Computed values

trigonal Se (P3121), Mn substituting for Se, 11.1% Mn; GW (G0W0 from r²SCAN) (remark: doubtful); calculated widest DOS gap near the Fermi level E$_F$ 0.632 eV; calculated gap between the highest occupied and lowest unoccupied levels 0.632 eV; vs measured: undoped Se (hexagonal selenium, P3121): band gap 1.8 eV (quoted experimental value)
Ga$_2$Te$_5$ (I4/m, #87), Be dopant on a Te site (4-fold site), substituted fraction x = 1/20; revPBE0; calculated widest DOS gap near the Fermi level E$_F$ 2.118 eV; calculated gap between the highest occupied and lowest unoccupied levels 2.118 eV; vs measured: Ga2Te5 (I4/m): smallest direct gap 1.36 eV (film, optical absorption corrected for scattering)
Be$_2$Zn$_5$S$_4$Se$_3$ (R3m, #160); hybrid DFT (HSE06); calculated widest DOS gap near the Fermi level E$_F$ 3.050 eV; calculated gap between the highest occupied and lowest unoccupied levels 3.050 eV
B$_3$Sb$_2$As (P3m1, #156), C dopant on a Sb site (site 1 of 2), 12.5% C doping; DFT (r2SCAN); calculated widest DOS gap near the Fermi level E$_F$ 0.568 eV; calculated gap between the highest occupied and lowest unoccupied levels 0.000 eV
NaAlPb$_2$O$_6$ (R3, #146), Li dopant on a Na site, substituted fraction x = 1/4; DD-PBE0; calculated widest DOS gap near the Fermi level E$_F$ 1.829 eV; calculated gap between the highest occupied and lowest unoccupied levels 1.829 eV
TlGaF6 (R-3), neutral Tl vacancy, 32-atom cell; DFT (LDA); calculated widest DOS gap near the Fermi level E$_F$ 2.658 eV; calculated gap between the highest occupied and lowest unoccupied levels 0.000 eV
MgCu$_2$SiS$_3$Se (Cm, #8), O dopant on a S site (site 1 of 2), substituted fraction x = 1/15; hybrid DFT (HSE06); calculated widest DOS gap near the Fermi level E$_F$ 2.677 eV; calculated gap between the highest occupied and lowest unoccupied levels 2.677 eV
In$_2$GaAl$_3$As$_6$ (P31m, #157), Tl dopant on an Al site, substituted fraction x = 1/9; hybrid DFT (HSE06); calculated widest DOS gap near the Fermi level E$_F$ 1.530 eV; calculated gap between the highest occupied and lowest unoccupied levels 1.530 eV
VP$_2$O$_7$ (P1, #1); RS-DDH; calculated widest DOS gap near the Fermi level E$_F$ 6.087 eV; calculated gap between the highest occupied and lowest unoccupied levels 6.087 eV; largest single-site spin moment (m$_{max}$) 0.787 Bohr magnetons
WSTe, Nb substituting for W (6-fold site) in a sheet, 1 in 12; DFT-PBEsol; calculated widest DOS gap near the Fermi level E$_F$ 1.136 eV; calculated gap between the highest occupied and lowest unoccupied levels 0.000 eV
KCNSe (P2$_1$/c, #14); rMGGAC; calculated widest DOS gap near the Fermi level E$_F$ 4.838 eV; calculated gap between the highest occupied and lowest unoccupied levels 4.838 eV
AuPO4 (C2/c); DSH (remark: doubtful); calculated widest DOS gap near the Fermi level E$_F$ 5.247 eV